Computed values

Within LDA, AlGaP2 (#156) is found to have a VRH shear modulus G of 48.50 GPa, a Young's modulus (Voigt–Reuss–Hill average) of 123.6 GPa, an elastic constant C11 of 162.9 GPa, an elastic constant C12 of 62.49 GPa and an elastic constant C13 of 45.72 GPa.
Measurements on HgSe (F-43m) find a shear modulus of 14.8 GPa (isotropic average of measured elastic constants), a C11 of 61 GPa (300 K), a C12 of 44 GPa (300 K), a C44 of 22 GPa (cubic) and a Poisson's ratio of 0.361 (isotropic average of measured elastic constants). Within revPBE+D3(BJ), zincblende HgSe is found to have a VRH shear modulus G of 10.60 GPa, a Young's modulus (Voigt–Reuss–Hill average) of 29.67 GPa, an elastic constant C11 of 55.57 GPa, an elastic constant C12 of 45.71 GPa, an elastic constant C44 of 17.60 GPa and a Poisson's ratio (Voigt–Reuss–Hill average) of 0.399.
MgLi2GeO4 (#12) was studied in PBEsol, where its VRH shear modulus G equals 71.46 GPa and its Young's modulus (Voigt–Reuss–Hill average) equals 177.1 GPa.
Experimentally, InN (P63mc) has a C12 of 104 GPa (wurtzite, 300 K). Experimentally, InN (P63mc) has a C11 of 225 GPa (film, grazing-incidence inelastic x-ray scattering), a C13 of 108 GPa (film, grazing-incidence inelastic x-ray scattering) and a C33 of 265 GPa (film, grazing-incidence inelastic x-ray scattering). wurtzite InN (#186) was studied in LDA (remark: doubtful), where its VRH shear modulus G equals 54.77 GPa, its Young's modulus (Voigt–Reuss–Hill average) equals 146.0 GPa, its elastic constant C11 equals 225.8 GPa, its elastic constant C12 equals 118.4 GPa, its elastic constant C13 equals 96.84 GPa and its elastic constant C33 equals 237.5 GPa.
Experiment gives HfSrO3 (orthorhombic perovskite, Pnma) a shear modulus of 87.9 GPa (ceramic, 298 K, 91% dense, ultrasonic pulse-echo) and a Young's modulus of 220 GPa (ceramic, 298 K, 91% dense, ultrasonic pulse-echo). Within MACE-MPA-0 (machine-learned potential), cubic HfSrO3 is found to have a VRH shear modulus G of 98.94 GPa, a Young's modulus (Voigt–Reuss–Hill average) of 247.1 GPa, an elastic constant C11 of 333.0 GPa, an elastic constant C12 of 79.18 GPa, an elastic constant C44 of 83.70 GPa and a Poisson's ratio (Voigt–Reuss–Hill average) of 0.249.
Measurements on unstrained GaAs (F-43m) find a shear modulus of 46.6 GPa and a Poisson's ratio of 0.24. Measurements on unstrained GaAs (zincblende, F-43m) find a Young's modulus of 120.4 GPa (isotropic polycrystal average). Within PET-MAD-S 1.6 (machine-learned potential), GaAs (#225) (in the unit cell of InAs) is found to have a VRH shear modulus G of 17.42 GPa, a Young's modulus (Voigt–Reuss–Hill average) of 42.38 GPa, an elastic constant C11 of 54.71 GPa, an elastic constant C12 of 10.01 GPa, an elastic constant C44 of 14.73 GPa and a Poisson's ratio (Voigt–Reuss–Hill average) of 0.216.
PdFe (#221) was studied in EAM (force field) (remark: not the ground state), where its VRH shear modulus G equals 42.67 GPa, its Young's modulus (Voigt–Reuss–Hill average) equals 118.2 GPa, its elastic constant C11 equals 186.7 GPa, its elastic constant C12 equals 162.0 GPa and its elastic constant C44 equals 91.29 GPa.
Within PET-OMat-S (machine-learned potential), Ti2InTlS6 (#25) (remark: doubtful: it relaxed to a cell whose proportions differ from the given one's by over 8%) is found to have a VRH shear modulus G of 8.14 GPa and a Young's modulus (Voigt–Reuss–Hill average) of 19.87 GPa.
Experimentally, Si (Fd-3m) has a shear modulus of 65 GPa, a Young's modulus of 160 GPa (300 K, nominal value), a C11 of 167.4 GPa (single crystal, 298 K), a C12 of 63.94 GPa (300 K), a C44 of 79.2 GPa (cubic, single crystal, 298 K) and a Poisson's ratio of 0.22 (polycrystal, polysilicon). Within PET-OMAD-S (machine-learned potential), Si-I is found to have a VRH shear modulus G of 50.73 GPa, a Young's modulus (Voigt–Reuss–Hill average) of 127.6 GPa, an elastic constant C11 of 137.5 GPa, an elastic constant C12 of 63.04 GPa, an elastic constant C44 of 62.43 GPa and a Poisson's ratio (Voigt–Reuss–Hill average) of 0.258.
Within PET-OMat-S (machine-learned potential), MoTiSi2 (#25) is found to have a VRH shear modulus G of 79.86 GPa, a Young's modulus (Voigt–Reuss–Hill average) of 206.7 GPa, a Poisson's ratio (Voigt–Reuss–Hill average) of 0.294, a polycrystalline longitudinal elastic wave velocity v_l of 6.945 km s⁻¹, a polycrystalline transverse sound velocity of 3.749 km s⁻¹ and a Debye temperature Θ_D from the average sound velocity of 509.6 K.
ZrWSi2 (#26) was studied in SevenNet-0 (machine-learned potential), where its VRH shear modulus G equals 48.05 GPa, its Young's modulus (Voigt–Reuss–Hill average) equals 132.5 GPa, its Poisson's ratio (Voigt–Reuss–Hill average) equals 0.379, its polycrystalline longitudinal elastic wave velocity v_l equals 5.373 km s⁻¹, its polycrystalline transverse sound velocity equals 2.370 km s⁻¹ and its Debye temperature Θ_D from the average sound velocity equals 315.6 K.
Within PBEsol, AlGaInP3 (#156) (in the unit cell of InGaAlAs3) is found to have a VRH shear modulus G of 38.44 GPa, a Young's modulus (Voigt–Reuss–Hill average) of 89.82 GPa, an elastic constant C11 of 99.81 GPa, an elastic constant C12 of 19.71 GPa and an elastic constant C13 of 13.84 GPa.